DFT results

According to GGA-PBE, a beta-Ge$_{3}$N$_{4}$(0001) slab (d$_{slab}$ = 7.7 Å) has an electron affinity (EA) of 5.29 eV.
According to r²SCAN, the (11-20) surface of InAl2As3 (P3m1) (6.2 Å film) has an electron affinity (EA) of 4.75 eV.
At the HSE06@PBE level, a two-dimensional crystal of Si$_{3}$H (F-terminated in place of the outermost H) shows an electron affinity (EA) of 5.32 eV.
According to GGA-PBEsol, the (11-20) surface of MgZnTe2 (P3m1) (6.6 Å film) has an electron affinity (EA) of 3.41 eV.
At the r²SCAN level, a trigonal ordered Ga$_{0.5}$Al$_{0.5}$P(11$\bar{2}$0) slab (P3m1) (d$_{slab}$ = 5.8 Å) shows an electron affinity (EA) of 4.47 eV.
According to PBE+D3(BJ), a two-dimensional crystal of monoclinic Bi$_{4}$SSe$_{3}$Te$_{2}$ (C2/m) (1L nanosheet) has an electron affinity (EA) of 4.74 eV.
At the GGA-PBE level, an α-quartz SiO$_{2}$(0001) slab (d$_{slab}$ = 9.2 Å) shows an electron affinity (EA) of 4.74 eV. In experiments on SiO2 (phase not stated), the electron affinity is 0.9 eV.
According to HSE, a trigonal Zn$_{2}$CdSeTe$_{2}$(11$\bar{2}$0) slab (P3m1) (d$_{slab}$ = 8.5 Å) has an electron affinity (EA) of 3.38 eV.
According to r²SCAN+rVV10, a two-dimensional crystal of monoclinic CdCaI$_{4}$ (P2/m) (4-layer) has an electron affinity (EA) of 4.02 eV.
According to r²SCAN, neutral Te on the Hf site (TeHf) in a sheet of ZrHf$_{2}$S$_{4}$Te$_{2}$ (supercell of 36 atoms) has an electron affinity (EA) of 4.89 eV.
According to GGA-PBE, the (010) surface of BaSnS2 (P21/c) (6.2 Å film) has an electron affinity (EA) of 1.94 eV.
At the WC level, the (11-20) surface of KBiS2 (R-3m) (8.3 Å film) shows an electron affinity (EA) of 2.47 eV.
According to HSE06@PBE, a thin film exposing the (001) face of HfO$_{2}$ (thickness ≈ 10 Å, Se substituted for the outermost O) has an electron affinity (EA) of 3.76 eV.
At the GGA-PBEsol level, the (11-20) surface of InAlPAs (R3m) (10.2 Å film) shows an electron affinity (EA) of 4.39 eV.
At the GGA-PBE level, an orthorhombic AgLiF$_{2}$(110) slab (Pmn2$_{1}$) (d$_{slab}$ = 8.5 Å) shows an electron affinity (EA) of 4.71 eV.
At the optB88-vdW level, an orthorhombic ordered Sn$_{0.5}$Ge$_{0.5}$N(010) slab (Ima2) (d$_{slab}$ = 11.5 Å) shows an electron affinity (EA) of 3.89 eV.
At the r²SCAN level, a two-dimensional crystal of monoclinic Bi$_{2}$Sb$_{4}$Se$_{3}$Te$_{6}$ (C2/m) (2-layer) shows an electron affinity (EA) of 4.34 eV.
According to r²SCAN+rVV10, a sheet of Sb2Te3 (Pnma) (3 layers) has an electron affinity (EA) of 4.25 eV.
At the r²SCAN level, a two-dimensional crystal of orthorhombic GeSe (2-layer) shows an electron affinity (EA) of 3.51 eV. Experiment gives GeSe (Pnma) an electron affinity of 4.27 eV (ionisation energy less the band gap).
According to GGA-PBEsol, the (110) surface of Li2ClF (P4/mmm) (9.5 Å film) (remark: doubtful: the cells may differ in a second way, such as a distortion that only some of them made, so their differences needn't come from the stated change) has an electron affinity (EA) of 1.41 eV.
According to HSE06@PBE, a two-dimensional crystal of ordered As$_{2}$Se$_{0.5}$S$_{2.5}$ has an electron affinity (EA) of 3.43 eV.
At the optB88-vdW level, a cubic PdSe$_{2}$(110) slab (Pa$\bar{3}$) (d$_{slab}$ = 4.5 Å) shows an electron affinity (EA) of 5.15 eV. Experimentally, PdSe2 (Pbca) has an electron affinity of 4.35 eV (nanostructure, 10.5 nm thick nanosheet).
According to r²SCAN, a monoclinic Co$_{2}$AgNaO$_{4}$(010) slab (C2/m) (d$_{slab}$ = 7.2 Å) has an electron affinity (EA) of 3.61 eV.
According to DFT-LDA, a sheet of 3R-WS2 (R3m) (5 layers) (remark: doubtful) has an electron affinity (EA) of 4.47 eV.
According to GGA-PBEsol, a tetragonal Bi$_{2}$OSe$_{2}$(100) slab (P4/nmm) (d$_{slab}$ = 4.0 Å) has an electron affinity (EA) of 4.47 eV.
According to HSE06@PBE, a sheet of SnGeS4 has an electron affinity (EA) of 4.25 eV.
At the GGA-PBE level, the (100) surface of HfSnO4 (Cmmm) (13.4 Å film) shows an electron affinity (EA) of 5.98 eV.
According to DFT-LDA, a two-dimensional crystal of rhombohedral Tl$_{2}$O (R$\bar{3}$m) (1L nanosheet) has an electron affinity (EA) of 4.31 eV.
According to GGA-PBEsol, the (100) surface plane of ordoñezite (ZnSb$_{2}$O$_{6}$) (d$_{slab}$ = 9.4 Å) has an electron affinity (EA) of 6.61 eV.
According to GGA-PBE, a rocksalt ScN(001) slab (d$_{slab}$ = 6.8 Å) has an electron affinity (EA) of 3.31 eV.
At the GGA-PBE level, a WZ InP(10$\bar{1}$0) slab (d$_{slab}$ = 10.7 Å) shows an electron affinity (EA) of 3.75 eV. Experimentally, InP (zinc blende, F-43m) has an electron affinity of 4.38 eV (300 K).
At the HSEsol level, a two-dimensional crystal of Sn$_{2}$Pb$_{2}$I$_{3}$Br$_{5}$ (remark: doubtful: the cells may differ in a second way, such as a distortion that only some of them made, so their differences needn't come from the stated change) shows an electron affinity (EA) of 4.10 eV.